Simulation summary

## GeInO6Sb in P42nm
HSE06 hybrid DFT results
volume per atom: 11.1 A^3/atom

## AuLuSe2 in Pnnm
DFT (PBE) results
volume per atom: 25.0 A^3/atom

## ScFeC2 in P4/nmm
DFT (PBEsol) results
volume per atom: 9.9 A^3/atom

## lead hafnate (PbHfO3) in R3c
r2SCAN+rVV10 results
volume per atom: 14.0 A^3/atom
expt.: PbHfO3 (Pbam): volume = 13.97 Å³/atom (diffraction)

## Ca2O6PdTi in P21/m
r2SCAN meta-GGA results
volume per atom: 11.3 A^3/atom

## AuSiY in P-6m2
r2SCAN meta-GGA results
volume per atom: 20.8 A^3/atom
expt.: AuSiY (P63mc): volume = 20.03 Å³/atom (diffraction)

## B2BaSe4 in I4/m
r2SCAN+rVV10 results
volume per atom: 23.3 A^3/atom

## AlCs2LiP2 in Ibam
r2SCAN+rVV10 results
volume per atom: 26.6 A^3/atom

## lithium zinc germanate (Li2ZnGeO4) in Pc
r2SCAN+rVV10 results
volume per atom: 10.7 A^3/atom

## AgSb5Te4 in R-3m
r2SCAN+rVV10 results
volume per atom: 29.2 A^3/atom

## aluminum arsenite (AlAsO3) in R-3
r2SCAN+rVV10 results
volume per atom: 12.3 A^3/atom

## Ga2PbS6Si in P1
r2SCAN+rVV10 results
volume per atom: 23.0 A^3/atom